DFT results

r2SCAN+rVV10 gives LiKTe (P4/nmm, No. 129) a formation energy of -1.26 eV per atom.
r2SCAN+U gives CoBiRa2O6 (I4/mmm, No. 139) a density of 9.13 g/cm³ and an energy above competing phases of 44 meV/atom.
PBE predicts that Zr3Si7C7N3 (P3m1) has a magnetic moment of 0.00 μB per atom.
PBE predicts that copper diphosphide (CuP2) (P21/c, No. 14) has a calculated band gap of 0.80 eV. In the lab, it shows a band gap of 1.51 eV (optical absorption edge at room temperature).
HSE06 predicts that PtCs3I (P-6m2, No. 187) has a calculated band gap of 2.75 eV.
r2SCAN+U gives BiCr2O6 (P-31m) a density of 6.54 g/cm³, an energy above competing phases of 77 meV/atom and a states at Fermi level of 0.41 per eV per atom.
r2SCAN gives RuW2B2 (Cmmm, No. 65) a bulk modulus of 337 GPa.
r2SCAN gives Rh2Eu3LaSi6 (P6/mmm, No. 191) a formation energy of -0.82 eV per atom.
PBE predicts that PrNiSi2 (Cmcm) has a density of 6.02 g/cm³, an energy above competing phases of -53 meV/atom and a states at Fermi level of 0.44 per eV per atom.
r2SCAN gives AlCuZr (Imma, No. 74) a ratio of the density of states at the Fermi level to its mean on the fuller side of 0.74 and a mean density of states on the fuller side of 0.70 per eV per atom.
PBE predicts that AgRb3Te2 (Ibam, No. 72) has a magnetic moment of 0.00 μB per atom.
r2SCAN+rVV10 gives strontium metavanadate (SrV2O6) (Cmc21, No. 36) (spin polarization neglected) a bulk modulus of 48 GPa.
r2SCAN predicts that Ga4RhNiSc (P4/mmm, No. 123) has a magnetic moment of 0.00 μB per atom.
r2SCAN+U+rVV10 predicts that vanadium tetrafluoride (VF4) (Cmme, No. 67) has a largest atomic moment of 0.75 μB, a magnetisation of 0.00 T and a lead of parallel spins over the best other order of -23 meV per magnetic atom.
PBE predicts that Ti3B4 (Immm, No. 71) has a density of 4.55 g/cm³, an energy above competing phases of -4 meV/atom, a cohesive energy of 6.78 eV/atom and a states at Fermi level of 0.33 per eV per atom. As measured, it has a density of 4.558 g/cm³ (X-ray density).
r2SCAN gives SnPtZr (P-62c, No. 190) a formation energy of -0.88 eV per atom.